Ta5Pd2N4 in P63/mmc
functional: r2SCAN
density: 14.48 g/cm³
energy above competing phases: 101 meV/atom
cohesive energy: 7.08 eV/atom
states at Fermi level: 0.40 per eV per atom

TiSr3Ge2O9 in P-3m1
functional: HSE06
calculated least direct gap: 4.56 eV
calculated band gap with spin-orbit coupling: 4.26 eV
density: 5.92 g/cm³
energy above competing phases: 60 meV/atom

silver gallium ditelluride in I-42d
functional: r2SCAN+rVV10
bulk modulus: 49 GPa
measured: bulk modulus = 41.21 GPa (powder)

KNb2PS2 in P63/mmc
functional: r2SCAN
volume: 18.6 Å³ per atom